Compound & Space group & Case & Functional & Remark & Result & lab value \\
\hline
zinc-blende GaN & F-43m & +1.5% uniaxial strain along [111] & LDA & - & E$_{strain}$ 2.820 meV/atom; σ (uniaxial, tension positive) 5.415 GPa & - \\
AuLuO$_{2}$ & P6$_{3}$/mmc & - & HSE06 & - & average electron effective mass 0.44 m_e & - \\
GaInSc$_{2}$LuN$_{5}$ & Imm2 & - & SevenNet-0+D3(BJ) (machine-learned potential) & doubtful: the cell and its end members may not have kept one structure & energy relative to the composition-weighted average of Sc$_{3}$InGaN$_{5}$ and Lu$_{3}$InGaN$_{5}$ in their Imm2 forms 7.881 meV/atom & - \\
Al$_{2}$CuAuO$_{4}$ & P$\bar{6}$m2 & - & PET-MAD-S 1.6 (machine-learned potential) & - & cell volume per atom 11 Å³/atom & - \\
ZnTi$_{2}$Ge & I4/mmm & - & MACE-MPA-0 (machine-learned potential) & - & elastic modulus C$_{44}$ 99.35 GPa; ν (Hill average) 0.289; v$_{L}$ (polycrystal) 5.858 km/s; polycrystalline transverse sound velocity 3.192 km/s; θ$_{D}$ from the mean sound velocity 427.4 K & - \\
Hf$_{2}$Mg$_{3}$ & R$\bar{3}$m & - & TM & - & electronic density of states near the Fermi level (within about 0.2 eV) 0.549 states/eV per atom & - \\
Al3As2Bi & Imm2 & - & PBEsol & - & bulk elastic modulus 61 GPa & - \\
tetragonal barium tungstate & - & - & rMS-RPBEl & - & cell volume per atom 18 Å³/atom & - \\
huanzalaite (magnesium tungsten oxide) & - & (001) in-plane biaxial strain of +1.6% & PET-OMAD-S (machine-learned potential) & - & cell volume per atom 11 Å³/atom & unstrained MgWO4 (P2/c): volume 11.00 Å³/atom (diffraction) \\
In$_{3}$AgSb$_{2}$Te$_{2}$ & P$\bar{4}$m2 & - & GAM & - & lowest zone-center optical phonon frequency (negative if imaginary) 27.94 cm^-1 & - \\
Al$_{4}$NAs$_{3}$ & Amm2 & (010) in-plane biaxial strain of +3% & AM05 & doubtful: the average over energy may be far from the value at the Fermi level itself, and can even change the other way & electronic density of states near the Fermi level (within about 0.2 eV) 0.124 states/eV per atom & - \\
Hg2SiTe4 & I-42m & - & PBEsol & - & cell volume per atom 33 Å³/atom & - \\